First-principles data

Calculations on monoclinic HfZrTi₂Ni₄Ge₄ (No. 6) with HSE yield a lowest ω_opt(Γ) (< 0 if imaginary) of 114.0 cm⁻¹.
Calculations on BaSr3S4 (Cmmm) with GGA-PBEsol (remark: doubtful) yield an electron band mass of 0.41 m0.
With GGA-PBEsol, we obtain for zinc-blende BeSe (F-43m) (+3% biaxial strain in the (001) plane) (remark: without LO-TO splitting) a highest optical phonon frequency at Γ of 486 cm⁻¹. Experiment gives BeSe (F-43m) a highest zone-centre phonon of 501 cm⁻¹ (film, Raman scattering).
Calculations on tetragonal CuMnAs (No. 129) (-2% biaxial strain parallel to (001)) with MS-B86bl (remark: not the ground state) yield an average DOS within approximately ±0.2 eV of the Fermi level of 0.557 states/eV per atom, a spin polarization near EF of -14.48 % and a highest spin moment of any atom of 3.210 μB. In experiments on CuMnAs (tetragonal Cu2Sb type, P4/nmm), the ordered moment is 3.6 μB (film, for Mn, 300 K, neutron diffraction).
Calculations on rhombohedral Pb₃HgS₂Se₂ (No. 160) with LDA yield a formation energy per atom of -0.45 eV/atom.
Calculations on rhombohedral Co₃NiTe₈ (No. 148) with r²SCAN yield an average DOS within approximately ±0.4 eV of the Fermi level of 0.655 states/eV per atom and a ΔE_mix vs. Pa3̄ NiTe₂ and Pa3̄ CoTe₂ of -2.988 meV/atom.
Calculations on ZnGeO₃ ilmenite (-1.5% biaxial strain parallel to (112̄0)) with rigid-ion Morse (force field) yield a strain energy of 5.289 meV/atom and a mean biaxial stress (tension positive) of -5.963 GPa.
With MACE-MPA-0 (machine-learned potential), we obtain for cubic OsSi₂ (No. 225) a lowest ω_opt(Γ) (< 0 if imaginary) of 211.3 cm⁻¹.